- NiAs-type PdTe, (0001)-plane biaxial strain: -0.5%: r2SCAN lowest optical-branch frequency at the BZ center (negative for an imaginary mode) 76.69 cm^-1
- hexagonal CNNbV (P-6m2): PBEsol V/N 10.0 Å³ per atom
- tetragonal Fe2GaMoN (P4/mmm): mBEEF DOS within ~0.2 eV of EF 0.454 states/eV per atom, spin polarisation near the Fermi level -75.71 %, maximum local spin moment 2.218 μ_B
- AuAgCuZn (F-43m): WC DOS within ~0.2 eV of EF 0.278 states/eV per atom, avg. Fermi velocity vF 12.60 10⁵ m/s
- pyrochlore Lu2O7V2, uniaxially strained by +2.4% along [110]: HSE06 maximum local spin moment 0.880 μ_B, E_strained − E_unstrained 4.721 meV per atom, applied uniaxial stress (σ > 0 for tension) 5.634 GPa; vs expt.: unstrained Lu2O7V2 (Fd-3m): ordered moment 0.97 μB (powder, for V, 5 K, SQUID saturation moment per V)
- cubic AuCl3CsK3 (Pm-3m), (111)-plane biaxial strain: -3%: SCAN+rVV10 E_strained − E_unstrained 4.250 meV per atom, ⟨σ∥⟩ (tension positive) -0.620 GPa
- ceria (CeO2), +1.5% uniaxial deformation along [001], cell otherwise fixed: r2SCAN E_strained − E_unstrained 2.840 meV per atom, applied uniaxial stress (σ > 0 for tension) 5.300 GPa
- rhombohedral Al5AsSb4 (R3m), pressure: 1.5 GPa: PET-MAD-S 1.6 (machine-learned potential) V/N 27.4 Å³ per atom
- wurtzite AlP (P63mc), -1% biaxial strain in the (0001) plane: PBEsol E_strained − E_unstrained 2.461 meV per atom, ⟨σ∥⟩ (tension positive) -1.941 GPa
- tetragonal NiPt2Ru5 (I4/mmm): WC DOS within ~0.2 eV of EF 1.292 states/eV per atom
- L12 Fe3Ge, uniaxially strained by -1% along [111]: HSE06 lowest optical-branch frequency at the BZ center (negative for an imaginary mode) 194.7 cm^-1
- Fe3Co4Ge (P4/mmm), at 2 GPa: LDA net magnetization 1.77 μB per atom
- wurtzite MgSe, (0001)-plane biaxial strain: +1%: r2SCAN lowest optical-branch frequency at the BZ center (negative for an imaginary mode) 62.21 cm^-1, average high-frequency dielectric constant 4.236, static refractive index n(0) averaged over directions 2.058, refractive index difference ne − no 0.024; vs expt.: unstrained MgSe (phase not stated): refractive index 2.44 (at 589 nm); unstrained MgSe (rock-salt, Fm-3m): electronic permittivity 5.95
- trigonal Br6Li2Th (P-31m): optB88-vdW (remark: doubtful) mh* (harmonic average over directions) 1.213 m0
- rhombohedral AlInS3 (R3c), -4.5% uniaxial deformation along [0001], cell otherwise fixed: PET-OMat-S (machine-learned potential) E_strained − E_unstrained 15.94 meV per atom, applied uniaxial stress (σ > 0 for tension) -5.883 GPa
- rhombohedral GaMg3O6Sc (R3m): HSE06 electron band mass 0.49 m0
- trigonal CGe3Si2 (P3m1), (10-10)-plane biaxial strain: -0.5%: SG4 DOS within ~0.2 eV of EF 0.106 states/eV per atom, E_strained − E_unstrained 0.590 meV per atom, ⟨σ∥⟩ (tension positive) -1.009 GPa
- tetragonal AlN2Ta2Ti (P4/nmm): HSE06 V/N 12.3 Å³ per atom
- Cu2GaBS4 (I-4), +4.5% uniaxial strain along [100]: HSE06 lowest optical-branch frequency at the BZ center (negative for an imaginary mode) 75.61 cm^-1
- Ga3SbN2 (Cmc21): r2SCAN lowest optical-branch frequency at the BZ center (negative for an imaginary mode) 85.54 cm^-1
- hexagonal AuNiO2 (P63/mmc), in the AuRhO2 lattice: r2SCAN mean NN distance 2.050 Å, average distance from the Ni site to its 6 nearest neighbors 2.044 Å
- Sc3InN4 (Pmmm): PBEsol Debye temperature ΘD from the average sound velocity 728.6 K
- InNTi2 MAX phase: optB88-vdW (remark: doubtful: it includes the strain energy of another functional's geometry) formation enthalpy -1.18 eV atom⁻¹
- NaLi2BiBr6 (R-3): PBEsol theoretical VBM–CBM gap 3.29 eV